formula; symmetry; system; measured; functional; remark; result
HfO6Pb2Ru; Fm-3m, No. 225; +1.5% uniaxial strain along [110]; -; MACE-MPA-0 (machine-learned potential); -; volume 14 A^3/atom
In6P3As2Sb; P3m1; -; -; GFN1-xTB (tight binding); -; volume 28 A^3/atom
CSiSnTa; P3m1, No. 156; -; -; GGA-PBEsol; -; N(E) within ~0.4 eV of E_F 0.670 states/eV per atom
Ga3AlAsSb3; R3m; +1.5% biaxial strain in the (0001) plane; -; PET-MAD-S 1.6+D3(BJ) (machine-learned potential); -; volume 28 A^3/atom
ordered Ge0.2Si0.8C; Cm, No. 8; on the lattice of TaSi4C5; -; GGA-PBE; -; calculated band gap 1.5 eV
ordered Sn0.5Si1.5GeC; Cm, No. 8; -; -; GGA-PBEsol; -; "a 11.90 Å; cell parameter along the b axis 3.578 Å; lattice constant c 6.313 Å; mass density 4.653 g/cm^3; average distance from each atom to its closest neighbor 2.069 Å; conventional unit cell angle β 98.78 degrees"
N6Nb5; P6_3/mcm, No. 193; -; -; MACE-MPA-0 (machine-learned potential); -; E_form -1.1 eV per atom
AgBiCl6CsRb; F-43m, No. 216; -; -; DFT-LDA; -; hole effective mass (harmonic mean over directions) 0.413 m_e
CoNi2; P-3m1, No. 164; -; -; GGA-PBEsol; -; magnetization M 1.0 μB/atom
SiMo4Ge7; Pm; +1.5% biaxial strain in the (001) plane; -; r²SCAN; -; calculated band gap 0.0 eV
α-quartz O2Si; P3_221, No. 154; -1.5% uniaxial strain along [1-100]; unstrained O2Si (P3221): volume = 12.57 Å³/atom (diffraction); Tersoff (force field); -; volume 14 A^3/atom
Mo3Sb2; R-3m, No. 166; at 3 GPa; -; r²SCAN; -; volume 19 A^3/atom
LaScO3; P3m1; at 4 GPa; -; AM05; doubtful; hole effective mass (harmonic mean over directions) 2.041 m_e
ScBiO2Te; I4mm; -3% biaxial strain in the (110) plane, other dimensions held; -; GGA-PBEsol; -; "average distance from each atom to its closest neighbor 2.350 Å; shortest Bi–neighbor distance in the first coordination shell 2.287 Å; d_max from Bi to its first coordination shell 2.287 Å"
S2W; -; sheet, +4.5% uniaxial strain along a shortest lattice vector, other dimensions held; -; PBE0@PBE; -; calculated band gap 2.4 eV
AgBrInP; P2/m, No. 10; at 1.5 GPa; -; GGA-PBEsol; -; "a 6.819 Å; cell parameter along the b axis 3.871 Å; lattice constant c 9.658 Å; mass density 6.530 g/cm^3; average distance from each atom to its closest neighbor 2.640 Å; shortest Br–neighbor distance in the first coordination shell 2.741 Å"
Cu2AuAg; Pmm2; +0.5% biaxial strain in the (001) plane; -; GGA-PBEsol; -; "d_max from Ag to its first coordination shell 2.768 Å; strain along the (001) plane normal -0.543 %"
VWN2Se2; P4/mmm; -3% biaxial strain in the (001) plane; -; PBE+D3(BJ); -; "a 3.909 Å; lattice constant c 5.276 Å; mass density 8.668 g/cm^3; average distance from each atom to its closest neighbor 2.182 Å; shortest Se–neighbor distance in the first coordination shell 2.638 Å; d_max from Se to its first coordination shell 2.764 Å"
ordered Si0.5Ge0.5; P-3m1, No. 164; -3% uniaxial strain along [0001]; -; PET-OMat-S (machine-learned potential); -; "total energy per atom referenced to zero strain 9.904 meV atom⁻¹; tension-positive uniaxial stress -4.816 GPa"
O6Pb2SnZr; P4mm, No. 99; -1.2% uniaxial strain along [001]; -; GGA-PBEsol; -; volume 14 A^3/atom
NbO4Ti; I-4m2, No. 119; -1.6% uniaxial strain along [110]; -; TPSS; -; "N(E) within ~0.2 eV of E_F 0.524 states/eV per atom; spin polarization ratio near the Fermi energy 74.25 %; max. atomic spin moment m_s 0.473 Bohr magnetons"
HfZrO4; Pmmn; -; -; MACE-MPA-0 (machine-learned potential); -; volume 12 A^3/atom
PbSeTe4Zn4; R3m, No. 160; -; -; DFT-LDA; doubtful: the gap is so narrow that the bands may be inverted; electron effective mass 0.58 m_e
BiLiSe3; R-3c, No. 167; -; -; GGA-PBE; -; N(E) within ~0.2 eV of E_F 0.633 states/eV per atom